DFT-PBE run on Ba3SrSn4O12 (space group Pmm2) finished: calculated direct band gap = 1.317 eV
PBE+U run on tetragonal F2Zn finished: lowest zone-centre optic mode frequency (negative when imaginary) = 75.14 cm⁻¹, relative permittivity εr (electronic contribution, averaged over directions) = 2.437, mean long-wavelength refractive index = 1.561, optical anisotropy Δn (ne − no) = 0.032 [lab value: refractive index 1.497 (rutile, single crystal)]
DFT-PBEsol run on tetragonal Ge5N8Si (space group I-4) finished: conduction-band effective mass = 0.26 m₀
DFT-PBEsol run on In2Ni3S2 shandite finished: electronic density of states near the Fermi level (within about 0.2 eV) = 0.504 states/eV per atom
DFT-PBEsol run on tetragonal CoNiSi4 (space group P4/mmm), at 1.5 GPa (remark: without LO-TO splitting) finished: maximum zone-center phonon frequency (no LO-TO splitting) = 438 cm⁻¹
DFT-PBE run on PtSe2, two-dimensional (2D) nanosheet, on the lattice of HfSe2 finished: valence band maximum below the vacuum level = 5.7 eV
DFT-PBEsol run on rhombohedral AlMg2Mn3Se8 (space group R-3m), +1% biaxial strain in the (11-20) plane finished: strain perpendicular to the (11-20) plane = -0.977 %
HSEsol run on cochromite (CoCr2O4) finished: magnetization M = 0.4 μB per atom [lab value: net moment 0.0114 μB/atom (the net moment of a conical spiral, on a single crystal)]
PBE+D3(BJ) run on AgAlTe2 (space group Amm2), at 1 GPa finished: V/N = 25 A^3/atom [lab value: AgAlTe2 (I-42d) at ambient pressure: volume 29.31 Å³/atom (diffraction)]
PET-OMat-S (machine-learned potential) run on orthorhombic B2CoNd (space group Pmn21) (remark: without LO-TO splitting) finished: maximum zone-center phonon frequency (no LO-TO splitting) = 1031 cm⁻¹
SCAN run on rhombohedral NiPt (space group R-3m), spins ferromagnetic finished: electronic density of states near the Fermi level (within about 0.4 eV) = 0.964 states/eV per atom, spin polarization near the Fermi level = -53.95 %, largest atomic spin magnetic moment = 0.918 Bohr magnetons [lab value: Ni0.5Pt0.5 (alloy, Fm-3m): ordered moment 0.28 μB (for Ni, magnetic diffuse neutron scattering)]
DFT (r2SCAN) run on Bi4PbSnTe8, two-dimensional (2D) nanosheet finished: average nearest-neighbor distance = 3.059 Å, vertical distance between the top and bottom atoms = 11.74 Å, unit-cell parameter a = 4.415 Å, unit cell dimension b = 7.648 Å, average nearest-neighbor distance at the 3-coordinate Pb site = 3.044 Å